DFT results

| Formula | Symmetry | Case | measured | Functional | Remark | Result |
|---|---|---|---|---|---|---|
| hexagonal Li3As (lithium arsenide) | P63/mmc, hexagonal | on the lattice of Li3Sb | - | LDA | - | second-order elastic constant C33 55.09 GPa; second-order elastic constant C44 14.15 GPa; Hill-averaged Poisson ratio 0.130; polycrystalline longitudinal sound velocity 4.262 km s⁻¹; transverse elastic wave velocity in the polycrystal 2.780 km s⁻¹; θD from the mean sound velocity 343.4 K |
| tetragonal BiNb2TaO10 | P-4, tetragonal | - | - | PBE | doubtful | harmonic mean of the directional hole effective masses 2.098 m_0 |
| hexagonal MoSeTe | P-6m2, hexagonal | +1.2% biaxial strain in the (0001) plane | - | rev-vdW-DF2 | without LO-TO splitting | maximum zone-center phonon frequency (no LO-TO splitting) 325 cm-1 |
| trigonal CdZnTe2 | P3m1, trigonal | -0.75% uniaxial strain along [11-20] | - | PBE | - | harmonic mean of the directional hole effective masses 0.218 m_0; E_strain 0.304 meV/atom; uniaxial normal stress (compression negative) -0.333 GPa |
| tetragonal lead titanate | P4mm, tetragonal | +0.8% uniaxial strain along [110] | - | PBEsol | - | average transverse strain -0.540 % |
| orthorhombic Al8Co2MgCa | Cmmm, orthorhombic | - | - | PBE | - | formation energy -0.31 eV/atom |
| hexagonal AlInO3 | P63/mmc, hexagonal | +1.5% biaxial strain in the (0001) plane | - | PBEsol | - | volume 11.1 A^3/atom |
| orthorhombic Co7Ru | Cmm2, orthorhombic | - | - | LAK | - | magnetic moment per atom 1.74 μB/atom |
| marcasite-type RuSb2 | Pnnm | -1.2% biaxial strain in the (001) plane | unstrained RuSb2 (marcasite, Pnnm): band gap 0.29 eV (single crystal, electrical resistivity) | SCAN | doubtful: so small a gap may close between the k-points | calculated Eg 0.06 eV |
| tetragonal Zr2ScC3 | I4/mmm, tetragonal | +3% biaxial strain in the (110) plane | - | PBE | - | calculated Eg 0.00 eV |
| wurtzite gallium antimonide | - | -2% biaxial strain in the (10-10) plane | - | PET-OMat-S (machine-learned potential) | - | volume 29.2 A^3/atom |
| trigonal Al3PBiSb | P3m1, trigonal | - | - | PBEsol | - | formation energy -0.10 eV/atom |
| tetragonal ScBSe3 | I-4m2, tetragonal | +1.5% biaxial strain in the (001) plane | - | PBE | - | strain along the (001) plane normal -0.531 % |
| cubic Si5Ge3 | P-43m, cubic | at 2 GPa | - | LAK | - | CBM effective mass 0.34 m_0 |
| orthorhombic VZr2HfO8 | Amm2, orthorhombic | - | - | r2SCAN | - | density 6.888 g/cm³; average nearest-neighbor distance ⟨dNN⟩ 1.989 Å; unit-cell edge length a 3.524 Å; lattice parameter b 7.080 Å; c-axis length 10.43 Å; V-site bond length averaged over the 4 nearest neighbours 1.947 Å |
| Cd2SeTe | R3m | +2.4% biaxial strain in the (0001) plane | - | PBE | - | frequency of the lowest Γ-point optical mode (negative values denote imaginary frequencies) 32.02 cm-1 |
| trigonal ZnCdO2 | P3m1, trigonal | -2.25% biaxial strain in the (0001) plane | - | PBE | - | volume 14.1 A^3/atom |
| orthorhombic Nb2TaC3 | Immm, orthorhombic | - | - | PBEsol | - | density 10.14 g/cm³; average nearest-neighbor distance ⟨dNN⟩ 2.216 Å; unit-cell edge length a 3.145 Å; lattice parameter b 4.446 Å; c-axis length 9.438 Å; C-site bond length averaged over the 6 nearest neighbours 2.224 Å |
| monoclinic VNb2TaO10 | Pm, monoclinic | -2.25% biaxial strain in the (001) plane, other dimensions held | - | PET-OMat-S+D3(BJ) (machine-learned potential) | - | E_strain 15.19 meV/atom; average in-plane stress (σxx + σyy)/2 (tensile > 0) -8.450 GPa |
| NiGe | P213 | - | NiGe (Pnma): volume 13.40 Å³/atom (diffraction) | LDA | - | volume 12.2 A^3/atom |
| tetragonal In8Ni2AuAg | P422, tetragonal | - | - | PBEsol | - | volume 19.8 A^3/atom |
| orthorhombic Pt2MoNb | Pmm2, orthorhombic | - | - | PBEsol+SOC | doubtful: it includes the strain energy of another functional's geometry | formation energy -0.51 eV/atom |
| Sn2HfS6 | P-3m1 | -2% biaxial strain in the (0001) plane | - | PBEsol | - | calculated smallest direct gap 1.505 eV |
| rhombohedral AgNi | R-3m, rhombohedral | - | - | PBE | - | unit-cell edge length a 2.741 Å; c-axis length 13.22 Å; density 9.652 g/cm³; average nearest-neighbor distance ⟨dNN⟩ 2.712 Å; minimum first-shell coordination distance d_min of Ag 2.712 Å; longest Ag bond length in the first coordination shell 2.741 Å |